Simulation summary

We ran revTPSS on a 2D slab of ordered Hf0.5Ti0.5S2 (under an in-plane biaxial strain of +2%) and found that its calculated minimum direct band gap is 0.699 eV.

We ran GW (G0W0 from PBE) on HfSnS2Se2 (P3m1, #156) and found that its calculated minimum direct band gap is 1.963 eV.

When InGaScN3 (I4mm, #107) (in the InGaAlN3 lattice) is calculated with PBE, the calculated minimum direct band gap is 1.150 eV.

We ran GW (G0W0 from PBE) on aluminum arsenide (ε_biax = -1% in the (001) plane) and found that its calculated minimum direct band gap is 2.529 eV. In experiments on unstrained AlAs (zincblende, F-43m), the smallest direct gap is 3.14 eV (300 K, transmission).

When CsNaPb2Br6 (P4/mmm, #123) (pressurized to 3 GPa) is calculated with PBEsol+D3(BJ), the calculated minimum direct band gap is 1.366 eV.

We ran PBEsol on La2Lu2N3F3 (Pm, #6) (ε_biax = -2% in the (001) plane) and found that its calculated minimum direct band gap is 1.963 eV.

When AlN (Fm-3m) is calculated with HSEsol, the calculated minimum direct band gap is 7.338 eV. When AlN (F-43m) is measured, the smallest direct gap is 5.93 eV (film, spectroscopic ellipsometry).

When ordered Sc0.8Ga0.2N (R-3m, #166) is calculated with PBE0, the calculated minimum direct band gap is 3.178 eV.

When ordered Si0.5Sn0.5 (C2/c, #15) (ε_biax = -1% in the (001) plane) is calculated with HSE06, the calculated minimum direct band gap is 1.124 eV.

When OsRuAl4 (C2/m, #12) is calculated with MS2, the calculated minimum direct band gap is 0.565 eV.

When cubic barium stannate (Pm-3m, #221) (+1% strain along [001], no Poisson relaxation) is calculated with r2SCAN, the calculated minimum direct band gap is 1.903 eV. Experimentally, unstrained BaSnO3 (cubic perovskite, Pm-3m) has a smallest direct gap of 3.57 eV (single crystal, 300 K, STEM-EELS).

We ran PBEsol on Y2PbTiO6 (R32, #155) and found that its calculated minimum direct band gap is 1.685 eV.

When K4CdP2 (R-3m, #166) is calculated with PBE, the calculated minimum direct band gap is 0.913 eV.

When Cs2PbF6 (Fm-3m, #225) is calculated with HSE06@PBE, the calculated minimum direct band gap is 5.571 eV.

When ScPb2TaO6 (Pmm2, #25) is calculated with LDA, the calculated minimum direct band gap is 2.522 eV.

When half-Heusler HfNiSi (ε_biax = +3% in the (001) plane) is calculated with PBE0, the calculated minimum direct band gap is 2.087 eV.

When ordered W0.5Mo0.5Te2 (P-6m2, #187) (ε_biax = +0.5% in the (0001) plane) is calculated with optB88-vdW, the calculated minimum direct band gap is 0.752 eV.

We ran PBE+D3(BJ) on lead metasilicate (Pm-3m, #221) (ε_biax = -1.6% in the (111) plane) and found that its calculated minimum direct band gap is 3.253 eV.

We ran PBEsol on HfSi3O8 (C2, #5) and found that its calculated minimum direct band gap is 5.202 eV.

When a sheet of Y3SbTe6 is calculated with HSE06, the calculated minimum direct band gap is 1.702 eV.

When Mg2CdZn3O6 (P3m1, #156) is calculated with HSE06@PBE, the calculated minimum direct band gap is 1.849 eV.

When ordered Ge0.5Si2.5N4 (I-4, #82) is calculated with GLLB-SC, the calculated minimum direct band gap is 5.917 eV.

When Zr2GeSiO8 (I-4, #82) (-0.8% axial strain in the [100] direction) is calculated with HSE06@PBE, the calculated minimum direct band gap is 6.241 eV.

When Nb3O7F (Cmmm, #65) is calculated with PW91, the calculated minimum direct band gap is 2.203 eV.

We ran LDA on rock-salt thallium iodide (ε_biax = +1% in the (001) plane) and found that its calculated minimum direct band gap is 2.046 eV. Experimentally, unstrained TlI (Cmcm) has a band gap of 2.8 eV.

We ran GW (G0W0 from PBE) on CuAu-ordered Ga2AsP (P-4m2) (+3% biaxial strain in the (001) plane) and found that its calculated minimum direct band gap is 0.804 eV. Experimentally, GaP0.5As0.5 (alloy, F-43m) has a smallest direct gap of 2.04 eV (polycrystal, 1e+17 carriers per cm³, 300 K, electroreflectance).

When a sheet of InGaSSe (+1.5% biaxial strain in its plane) is calculated with SCAN, the calculated minimum direct band gap is 1.768 eV.

When CaCNSb (R3m, #160) (pressurized to 1 GPa) is calculated with PBEsol (remark: doubtful: the gap is so narrow that the bands may be crossed or inverted), the calculated minimum direct band gap is 0.602 eV.

We ran HSE06 on lanthanum lutetium oxide (P3m1, #156) (in the LaGdO3 lattice) and found that its calculated minimum direct band gap is 5.850 eV. As measured, LaLuO3 (Pnma) has an optical gap of 5.6 eV (at an unstated temperature, on a single crystal).

We ran LDA on lithium bromide (Fm-3m, #225) (in the LiCl lattice) and found that its calculated minimum direct band gap is 6.275 eV. In the lab, unstrained LiBr (NaCl structure, Fm-3m) shows a band gap of 7.6 eV.

We ran PBEsol on NaFeS2 (P41212, #92) (remark: doubtful: the gap is so narrow that the bands may be crossed or inverted) and found that its calculated minimum direct band gap is 0.126 eV.

When Ga3PAs2 (P3m1) is calculated with GW (G0W0 from PBE), the calculated minimum direct band gap is 1.639 eV.